DFT results

hexagonal WSi2 (P6222)
functional: LDA
volume: 13.1 Å3/atom
measured: WSi2 (I4/mmm): volume 13.48 Å³/atom (diffraction)

PbSnBa2O6 (No. 123), at 5 GPa
functional: PBE+D3
volume: 14.9 Å3/atom

hafnium zirconate (No. 115), +2.4% uniaxial strain along [001]
functional: PBEsol
volume: 11.1 Å3/atom

orthorhombic tridymite (silicon(IV) oxide) (No. 20), -0.75% biaxial strain in the (001) plane
functional: non-SCC DFTB (tight binding)
volume: 13.7 Å3/atom
measured: unstrained SiO2 (C2221): volume 15.08 Å³/atom (diffraction)

Ti3NbSi4 (No. 47), +0.75% biaxial strain in the (100) plane
functional: LDA
volume: 14.3 Å3/atom

Ag2KRb (No. 225), at 2 GPa
functional: AM05
volume: 30.4 Å3/atom

Zn5S3Te2 (No. 160), -2% uniaxial strain along [11-20]
functional: PBEsol
volume: 22.3 Å3/atom

AgNaS (No. 62), at 8 GPa
functional: SevenNet-0 (machine-learned potential)
volume: 17.2 Å3/atom

Mo2W3 (No. 69), -1.2% biaxial strain in the (100) plane
functional: PBEsol
volume: 15.3 Å3/atom

CuCo (No. 12), +0.8% uniaxial strain along [100]
functional: PBE
volume: 11.5 Å3/atom

SrAl2TiO6 (R32), at 5 GPa
functional: rSCAN
volume: 9.8 Å3/atom

GeSi2C2Sn (No. 8), -2% uniaxial strain along [001]
functional: PBEsol
volume: 15.0 Å3/atom

Al6WNb (No. 123)
functional: r2SCAN+SOC
volume: 15.3 Å3/atom

GaVO4 (Pmc21), -1% biaxial strain in the (001) plane
functional: PBE
volume: 11.4 Å3/atom

TiZrSr2O6 (No. 123)
functional: MACE-MPA-0 (machine-learned potential)
volume: 13.5 Å3/atom

MoW2O9 (No. 65)
functional: PW91
volume: 15.4 Å3/atom